DFT results

DFT-PBEsol run on CaPbTe₂ in P4/mmm, tetragonal finished: bulk modulus = 43 GPa
r2SCAN+D4 run on H₃SBr in R3m, rhombohedral, under uniaxial strain of +3% in the [11̄00] direction, other dimensions fixed finished: calculated smallest direct gap = 4.831 eV
r2SCAN+D3(BJ) run on LuScS₂Cl₂ in Pmm2, orthorhombic finished: highest zone-centre vibration of the computed cell = 359.8 cm⁻¹
DFT-r2SCAN run on CdHgZnSe₃ in Cm, monoclinic finished: formation energy = -0.61 eV/atom
WC run on TaAl in Cmcm, orthorhombic (remark: doubtful) finished: mean Fermi velocity = 4.897 10⁵ m/s
mBEEF run on Mo₂InC in P6̄m2, hexagonal finished: formation energy = 0.14 eV/atom
DFT-r2SCAN run on Na₃Au₃H₄F₂ in Cm, monoclinic (remark: without LO-TO splitting) finished: highest zone-center phonon = 2294 cm-1
PET-MAD-S 1.6 (machine-learned potential) run on zircon-type LuVO₄, +2.4% uniaxial strain parallel to [001] finished: energy relative to the unstrained cell = 5.485 meV/atom, uniaxial stress, positive in tension = 5.564 GPa
DFT-HSE06 run on AlGaTe₃ in Cc, monoclinic finished: calculated band gap = 1.13 eV
DFT-PBEsol run on TiTe in P6̄m2, hexagonal (remark: without LO-TO splitting) finished: highest zone-center phonon = 253 cm-1
GW (G0W0@r2SCAN) run on ordered Al₀.₂Sc₀.₄Ga₀.₄N in R3̄m, rhombohedral finished: calculated band gap = 1.83 eV
DFT-r2SCAN run on ζ′-Au₅Sn, pressurized to 10 GPa finished: lattice constant a = 5.020 Å, lattice constant c = 14.23 Å, density = 17.70 g/cm³, mean distance to the nearest neighbour = 2.878 Å, shortest distance from Au to its first shell of neighbours = 2.870 Å, longest distance from Au to its first shell of neighbours = 2.921 Å [experiment: Au5Sn (ζ', R32) at ambient pressure: density = 16300 kg/m³; Au5Sn (R32) at ambient pressure: a = 5.092, c = 14.333 Å (diffraction)]